{"formula": "MgZnO2", "sg": "C2/m", "xc": "DFT (PBE)", "lattice parameter a [angstrom]": 13.22, "b lattice parameter [angstrom]": 3.043, "cell parameter along the c axis [angstrom]": 6.065, "ρ_calc [g/cm3]": 5.106, "⟨dNN⟩ [angstrom]": 2.129, "angle β between the conventional lattice vectors a and c [deg]": 103.3}
{"formula": "SiSn", "sg": "#194", "xc": "DFT (PBEsol)", "lattice parameter a [angstrom]": 3.794, "cell parameter along the c axis [angstrom]": 7.045, "ρ_calc [g/cm3]": 5.551, "⟨dNN⟩ [angstrom]": 2.811, "shortest interatomic distance [angstrom]": 2.811}
{"formula": "Zn2SSe", "sg": "#156", "xc": "DFT (PBEsol)", "lattice parameter a [angstrom]": 3.877, "cell parameter along the c axis [angstrom]": 6.372, "ρ_calc [g/cm3]": 4.842, "⟨dNN⟩ [angstrom]": 2.349, "shortest interatomic distance [angstrom]": 2.319}
{"formula": "Zr4Ti4N5", "sg": "P-4m2", "xc": "DFT (r2SCAN)", "lattice parameter a [angstrom]": 4.417, "cell parameter along the c axis [angstrom]": 9.042}
{"formula": "PbSn3O4", "sg": "#99", "xc": "PBE+D3(BJ)", "lattice parameter a [angstrom]": 3.879, "cell parameter along the c axis [angstrom]": 9.672}
{"formula": "GaAl3P3As", "sg": "Pmm2", "xc": "DFT (PBE)", "lattice parameter a [angstrom]": 3.934, "b lattice parameter [angstrom]": 3.936, "cell parameter along the c axis [angstrom]": 11.11}
{"formula": "GaAl2Sb3", "sg": "#156", "case": "Hg_Ga center (site 1 of 2), 1 of 6 replaced", "xc": "DFT (r2SCAN)", "lattice parameter a [angstrom]": 4.348, "cell parameter along the c axis [angstrom]": 21.65, "avg. dopant–NN distance (4 neighbors) [angstrom]": 2.776, "change in cell volume per atom [%]": 0.760}
{"formula": "CdAl2SO3", "sg": "#166", "case": "In_Cd center, 1 of 4 replaced", "xc": "DFT (r2SCAN)", "lattice parameter a [angstrom]": 6.295, "cell parameter along the c axis [angstrom]": 15.22, "avg. dopant–NN distance (4 neighbors) [angstrom]": 2.232, "change in cell volume per atom [%]": 0.702}
{"formula": "O3-type NaCrS2", "sg": "R-3m", "case": "Co substituting for Cr, 1 in 7", "xc": "DFT (PBEsol)", "lattice parameter a [angstrom]": 3.515, "cell parameter along the c axis [angstrom]": 19.23, "avg. dopant–NN distance (6 neighbors) [angstrom]": 2.294, "change in cell volume per atom [%]": -1.437}
{"formula": "BiSbSeTe2", "case": "As_Te center (next to 2 Bi and 1 Sb) in a sheet, 1 of 8 replaced", "xc": "DFT (PBE)", "lattice parameter a [angstrom]": 4.251, "b lattice parameter [angstrom]": 7.366, "distance between the outermost atomic planes [angstrom]": 7.304, "avg. dopant–NN distance (3 neighbors) [angstrom]": 2.799, "areal strain based on area per atom [%]": -1.548}
{"formula": "SnGeSi8", "sg": "R3m", "case": "Al substituting for Sn, 1 in 4", "xc": "DFT (PBE)", "lattice parameter a [angstrom]": 3.944, "cell parameter along the c axis [angstrom]": 48.84, "avg. dopant–NN distance (4 neighbors) [angstrom]": 2.433, "change in cell volume per atom [%]": -1.123}
{"formula": "Mo2AsP", "sg": "#31", "xc": "DFT (PBEsol)", "lattice parameter a [angstrom]": 3.262, "b lattice parameter [angstrom]": 5.829, "cell parameter along the c axis [angstrom]": 6.324, "ρ_calc [g/cm3]": 8.224, "⟨dNN⟩ [angstrom]": 2.469, "shortest interatomic distance [angstrom]": 2.434}
{"formula": "Li2Sb2Se3S", "sg": "#1", "xc": "DFT (PBEsol)", "lattice parameter a [angstrom]": 5.553, "b lattice parameter [angstrom]": 5.583, "cell parameter along the c axis [angstrom]": 6.884}
{"formula": "WMoO4", "sg": "#187", "xc": "PBE+D3(BJ)", "lattice parameter a [angstrom]": 2.818, "cell parameter along the c axis [angstrom]": 10.02}
{"formula": "In6TeSSe4", "sg": "#8", "xc": "PBE+D3(BJ)", "lattice parameter a [angstrom]": 16.86, "b lattice parameter [angstrom]": 4.052, "cell parameter along the c axis [angstrom]": 12.56, "ρ_calc [g/cm3]": 5.446, "⟨dNN⟩ [angstrom]": 2.643, "angle β between the conventional lattice vectors a and c [deg]": 124.1}
{"formula": "B27 TiSi", "measured": "a = 6.55, b = 3.64, c = 4.99 Å (published cell of synthetic TiSi, on the paper's own axes)", "xc": "DFT (r2SCAN)", "lattice parameter a [angstrom]": 6.514, "b lattice parameter [angstrom]": 3.634, "cell parameter along the c axis [angstrom]": 4.992}
{"formula": "SnGeSSe", "sg": "#6", "xc": "r2SCAN+rVV10", "lattice parameter a [angstrom]": 4.525, "b lattice parameter [angstrom]": 3.869, "cell parameter along the c axis [angstrom]": 11.08}
{"formula": "Sc3In2N5", "sg": "#12", "xc": "DFT (r2SCAN)", "lattice parameter a [angstrom]": 10.65, "b lattice parameter [angstrom]": 3.249, "cell parameter along the c axis [angstrom]": 7.928, "ρ_calc [g/cm3]": 6.033, "⟨dNN⟩ [angstrom]": 2.253, "angle β between the conventional lattice vectors a and c [deg]": 119.4}
{"formula": "TiTaGeSi3", "sg": "#5", "xc": "DFT (PBE)", "lattice parameter a [angstrom]": 4.873, "b lattice parameter [angstrom]": 8.431, "cell parameter along the c axis [angstrom]": 4.973, "ρ_calc [g/cm3]": 7.177, "⟨dNN⟩ [angstrom]": 2.570, "angle β between the conventional lattice vectors a and c [deg]": 119.1}
{"formula": "TaSiC2", "sg": "P63mc", "case": "V substituting for Ta, 1 in 8", "xc": "DFT (PBE)", "lattice parameter a [angstrom]": 3.200, "cell parameter along the c axis [angstrom]": 11.06, "avg. dopant–NN distance (4 neighbors) [angstrom]": 1.993, "change in cell volume per atom [%]": -1.406}
{"formula": "ZrMoN2", "sg": "#187", "xc": "DFT (PBEsol)", "lattice parameter a [angstrom]": 2.940, "cell parameter along the c axis [angstrom]": 5.827, "ρ_calc [g/cm3]": 8.193, "⟨dNN⟩ [angstrom]": 2.192, "shortest interatomic distance [angstrom]": 2.145}
{"formula": "B2 MgAg", "sg": "Pm-3m", "measured": "a = 3.311 Å (diffraction), density = 6.042 g/cm³ (single crystal, 298 K)", "xc": "DFT (PBEsol)", "lattice parameter a [angstrom]": 3.282, "ρ_calc [g/cm3]": 6.210, "⟨dNN⟩ [angstrom]": 2.842, "average distance d_avg from Ag to the 8 nearest atoms [angstrom]": 2.842}
{"formula": "HfZr7N8", "sg": "#12", "xc": "DFT (r2SCAN)", "lattice parameter a [angstrom]": 11.20, "b lattice parameter [angstrom]": 6.480, "cell parameter along the c axis [angstrom]": 5.607, "ρ_calc [g/cm3]": 8.036, "⟨dNN⟩ [angstrom]": 2.268, "angle β between the conventional lattice vectors a and c [deg]": 109.4}
{"formula": "skutterudite RhSb3", "case": "Pb_Sb center, x_Pb = 4.17%", "xc": "DFT (r2SCAN)", "lattice parameter a [angstrom]": 9.330, "avg. dopant–NN distance (4 neighbors) [angstrom]": 2.849, "change in cell volume per atom [%]": 0.599}
{"formula": "Al4N3P", "sg": "#156", "xc": "DFT (PBEsol)", "lattice parameter a [angstrom]": 3.266, "cell parameter along the c axis [angstrom]": 10.81, "ρ_calc [g/cm3]": 3.009, "⟨dNN⟩ [angstrom]": 1.948, "shortest interatomic distance [angstrom]": 1.901}
{"formula": "CoNi6", "sg": "#12", "xc": "DFT (PBEsol)", "lattice parameter a [angstrom]": 10.69, "b lattice parameter [angstrom]": 2.444, "cell parameter along the c axis [angstrom]": 5.998, "ρ_calc [g/cm3]": 9.406, "⟨dNN⟩ [angstrom]": 2.439, "angle β between the conventional lattice vectors a and c [deg]": 112.1}
{"formula": "B2 CoFe", "sg": "#221", "case": "Ru_Co center, x_Ru = 12.5%", "xc": "DFT (PBE)", "lattice parameter a [angstrom]": 2.864, "avg. dopant–NN distance (8 neighbors) [angstrom]": 2.515, "change in cell volume per atom [%]": 2.365}
{"formula": "ZrMoS4", "sg": "#160", "xc": "r2SCAN+D3(BJ)", "lattice parameter a [angstrom]": 3.362, "cell parameter along the c axis [angstrom]": 36.53}
{"formula": "Fe2PtNi9", "sg": "#123", "xc": "DFT (PBEsol)", "lattice parameter a [angstrom]": 3.533, "cell parameter along the c axis [angstrom]": 10.54}
{"formula": "Zr4Ge3Sn", "sg": "#156", "case": "at a (0001) biaxial strain of +2.4%, indices referred to the ordered structure's axes", "xc": "DFT (PBEsol)", "lattice parameter a [angstrom]": 3.654, "cell parameter along the c axis [angstrom]": 15.15}
{"formula": "ZrAlB4", "sg": "#47", "case": "(001) biaxial strain ε = +1% (a {10-10} plane of the underlying hexagonal structure)", "xc": "DFT (PBE)", "lattice parameter a [angstrom]": 3.143, "b lattice parameter [angstrom]": 3.458, "cell parameter along the c axis [angstrom]": 5.299}
{"formula": "In3GaN4", "sg": "#156", "xc": "DFT (PBEsol)", "lattice parameter a [angstrom]": 3.448, "cell parameter along the c axis [angstrom]": 11.24}